Calculated properties

formula, space group, case, method, remark, result, experiment
rhombohedral Ga₄InP₅, R3m, +2% uniaxial strain along [0001], r2SCAN, -, strain averaged over the two transverse directions -0.362 %, -
monoclinic Ti₄PAsBiSb, P2/m, -, HSE06, -, θD^el 368.2 K, -
ZnHgO2, C2/c, -1.5% biaxial strain in the (001) plane, PBEsol, doubtful, static dielectric constant 15, -
monoclinic FeCaOSe, P2₁, -, PET-OMat-S+D3(BJ) (machine-learned potential), doubtful, G_VRH 39.78 GPa; polycrystalline Young's modulus (Hill) 99.60 GPa; Poisson's ratio from the Hill-averaged bulk and shear moduli 0.252; longitudinal wave velocity of the polycrystalline aggregate 5.242 km s⁻¹; aggregate shear-wave velocity VS 3.018 km s⁻¹; θD^el 379.7 K, -
FeB-type HfSi, Pnma, -, r2SCAN, -, bulk resistivity at room temperature 18 micro-ohm cm, -
trigonal Ga₂AlCo₃, P3̄m1, -, RPA@r2SCAN, -, mixing energy relative to CoAl and CoGa in the Pm3̄m structure -2.758 meV/atom, -
In2AsSb, C2/m, -, HSE06, -, calculated band gap 0.0 eV, "InAs0.50Sb0.50 (alloy, zinc blende, F-43m): band gap = 0.11 eV (film, 5 K, magneto-infrared transmission)"
trigonal Sc₂O₂S, P3̄m1, -, TASK, -, directional harmonic mean hole mass ⟨1/mh*⟩⁻¹ 0.769 m0, -
cubic Mn₃Si, Pm3̄n, -, PBEsol, -, E_form -0.3 eV/atom, Mn3Si (Fm-3m): formation enthalpy = -0.356 eV/atom (298 K)
rhombohedral GaYN₂, R3m, -, HSE06, -, E_form -0.9 eV/atom, -
B4P3N, Imm2, "+3% biaxial strain in the (010) plane, other dimensions held", DD-RSH-CAM, -, calculated band gap 0.9 eV, -
rhombohedral TiYN₂, R3̄m, on the lattice of YHfN2, HSE06, without LO-TO splitting, highest optical phonon frequency at Γ 521 cm⁻¹, -
monoclinic TiSiO₄, P2/c, -, PBEsol, -, atomic volume 9 Å3/atom, -
Ti3TaC2As2, P3m1, -, TM, -, density of states within about 0.2 eV of the Fermi energy 0.497 states/eV per atom, -
InGaBAlP4, Pm, -1.2% uniaxial strain along [001], HSE06, -, calculated band gap 1.3 eV, -
orthorhombic InAl₃O₄Cl₄, Fmm2, -, r2SCAN+D3(BJ), doubtful, directional harmonic mean hole mass ⟨1/mh*⟩⁻¹ 2.184 m0, -
KNaTl2Cl4, P2/m, -, r2SCAN, -, atomic volume 30 Å3/atom, -
tetragonal Mg₃BN₃, P4/mmm, +2.4% uniaxial strain along [001], r2SCAN, -, strain energy per atom 4.897 meV/atom; tension-positive uniaxial stress 6.062 GPa, -
MgZn4S3Se2, R3m, +3.6% uniaxial strain along [1-100], OFR2, -, atomic volume 21 Å3/atom, -
monoclinic HfSn₂GeN₄, Cm, +2% uniaxial strain along [010], PBEsol, -, "calculated direct gap Eg,dir 1.601 eV", -
cubic BAs, F-43m, +2% biaxial strain in the (110) plane, r2SCAN, -, "strain energy per atom 12.01 meV/atom; average in-plane normal stress (+ tensile, − compressive) 6.848 GPa", -
orthorhombic SnCdCu₂S₂Se₂, Fmm2, -, PBEsol, -, G_VRH 23.17 GPa; polycrystalline Young's modulus (Hill) 62.44 GPa; Poisson's ratio from the Hill-averaged bulk and shear moduli 0.348; longitudinal wave velocity of the polycrystalline aggregate 4.285 km s⁻¹; aggregate shear-wave velocity VS 2.070 km s⁻¹; θD^el 246.2 K, -
tetragonal CuFr₅O₂Te, P4/mmm, -1% biaxial strain in the (110) plane, HSE06, -, "calculated direct gap Eg,dir 1.506 eV", -
trigonal Zn₂MgSeTe₂, P3m1, -, PET-OMat-S+D3(BJ) (machine-learned potential), -, minimum optical phonon frequency ω_min at the Γ point (imaginary modes negative) 31.93 cm⁻¹, -